First-principles data

| formula | space group | theory | bulk modulus [GPa] | experiment |
|---|---|---|---|---|
| Ti | Fm-3m | DFT (LDA) | 123 | Ti (hcp alpha phase, P63/mmc): bulk modulus = 114 GPa (compression experiment) |
| Mg2In2S3Te2 | P-3m1 | MACE-MPA-0+D3(BJ) (machine-learned potential) | 34 | - |